Simulation summary

| formula | symmetry | system | experimental value | method | remark | result |
|---|---|---|---|---|---|---|
| CrNi₅ | P6̄2m | - | - | MEAM (force field) | without LO-TO splitting | top zone-centre optical mode 285 cm⁻¹ |
| Li₂GaBO₄ | I4̄ | - | - | PBEsol0 | - | calculated band-gap energy 7.22 eV |
| ordered In₀.₇₅Ga₀.₂₅P₀.₅Sb₀.₅ | R3m | (0001)-plane biaxial strain: +1.2% | - | rev-vdW-DF2 | - | V/N 30.2 Å^3/atom |
| AlGa₂P₃Ge₃S₃ | P31m | - | - | rVV10 | doubtful | average electron effective mass 0.29 m_e |
| Nb₄TiMo | P3̄m1 | - | - | MACE-MPA-0 (machine-learned potential) | - | modulus of rigidity (Hill average) 23.36 GPa; Hill Young's modulus EH 67.01 GPa; elastic constant C11 209.0 GPa; elastic constant C12 155.7 GPa; elastic constant C13 148.6 GPa; elastic constant C33 204.5 GPa |
| anatase TiO2 | I41/amd | - | highest zone-centre phonon = 639 cm⁻¹ (anatase, powder, Raman) | DFT (r2SCAN) | without LO-TO splitting | top zone-centre optical mode 639 cm⁻¹ |
| Cr₃Ga | Fm3̄m | - | - | DFT (PBEsol) | - | calculated band-gap energy 0.00 eV |
| LaCu2GeSi | I4mm | - | - | r²SCAN+rVV10 | - | heat of formation -0.63 eV per atom |
| CoPd₃ | I4/mmm | - | CoPd3 (phase not stated): saturation moment per atom = 0.85 μB (extrapolated to 0 K and infinite field, magnetic induction) | DFT (PBEsol) | - | total magnetic moment per atom 0.74 Bohr magnetons per atom |
| Li₂CdSnBr₆ | R3 | +1.5% equibiaxial strain in (101̄0), other strain components zero | - | hybrid DFT (HSE06) | - | average distance from each atom to its closest neighbor 2.753 Å; shortest Cd nearest-neighbour distance 2.775 Å; first-shell Cd bond distance (max.) 2.861 Å |
| RhPt₂Cu | Pmmm | - | - | SevenNet-0 (machine-learned potential) | - | V/N 14.5 Å^3/atom |
| Sc₃PdGa₅ | P6̄2m | - | - | DFT (PBEsol) | - | heat of formation -0.78 eV per atom |
| SrMoS₄ | I4₁/a | - | - | DFT (PBEsol) | - | Debye temperature derived from elastic moduli 198.4 K |
| 3R-niobium diselenide | - | -1.5% axial strain in the [112̄0] direction | - | r²SCAN+D3(BJ) | - | DOS within ~0.2 eV of EF 0.896 states/eV per atom; average band velocity magnitude at EF 2.395 10⁵ m/s; strain energy 2.155 meV per atom; uniaxial stress (tension positive) -2.147 GPa |
| Au₂AgNiIn₂ | C2 | - | - | PET-OMat-S (machine-learned potential) | without LO-TO splitting | top zone-centre optical mode 207 cm⁻¹ |
| Mg2Sc2Ag3 | R-3m | - | - | DFT (PBEsol) | - | bulk resistivity at room temperature 28.0 μΩ·cm |
| ordered Mg₀.₂Zn₀.₈Se | I4̄m2 | constrained to the MgZn₄S₅ lattice | - | DFT (r2SCAN) | without LO-TO splitting | top zone-centre optical mode 405 cm⁻¹ |
| 2H-tungsten disulfide | - | -3% axial strain in the [11̄00] direction | - | PET-OMAD-S+D3(BJ) (machine-learned potential) | - | strain energy 12.06 meV per atom; uniaxial stress (tension positive) -7.917 GPa |
| ZrAl₂ (zirconium dialuminide) | P6/mmm | - | - | HISS+SOC | - | V/N 17.8 Å^3/atom |
| Sr₂TeCl₂ | P3̄m1 | - | - | DFT (LDA) | - | bulk modulus B 46 GPa |
| ordered CdS₀.₂Se₀.₄Te₀.₄ | R3m | - | - | DFT (PBEsol) | without LO-TO splitting | top zone-centre optical mode 203 cm⁻¹ |
| ordered Mg₀.₇₅Zn₀.₂₅O | Pm3̄m | - | - | GW (G0W0@r²SCAN) | - | calculated Eg^dir 5.999 eV |
| NaLa2C3O9F | P-6m2 | - | - | r²SCAN+D3(BJ) | - | average electron effective mass 2.64 m_e |
| TiNbSn₂As₂ | P4mm | - | - | DFT (r2SCAN) | - | V/N 19.9 Å^3/atom |
| Sc₄S₃O₄ | Amm2 | - | - | MACE-MPA-0+D3(BJ) (machine-learned potential) | - | V/N 14.0 Å^3/atom |
| LaYGaSi | F4̄3m | - | - | DFT (r2SCAN) | - | heat of formation -0.55 eV per atom |
| ordered In₀.₅Ga₀.₅As₀.₂₅P₀.₇₅ | Pmm2 | - | - | hybrid DFT (HSE06) | - | V/N 23.6 Å^3/atom |
| K3TeO3F3 | R3 | - | - | DFT (r2SCAN) | - | static k value 6.5 |
| Mg2CaBN3 | P63/mmc | -1.5% biaxial strain in the (0001) plane | - | DFT (PBEsol) | - | V/N 13.8 Å^3/atom |
| ordered BeCdZn₀.₅Hg₀.₅S₃ | Cm | - | - | MACE-MPA-0 (machine-learned potential) | - | V/N 21.2 Å^3/atom |
| NaLuO₂ | P6₃/mmc | - | - | B1WC | - | calculated Eg^dir 5.035 eV |
| SrIr₂Ge₂ | Fmmm | - | - | MS-PBEl | - | calculated band-gap energy 0.00 eV |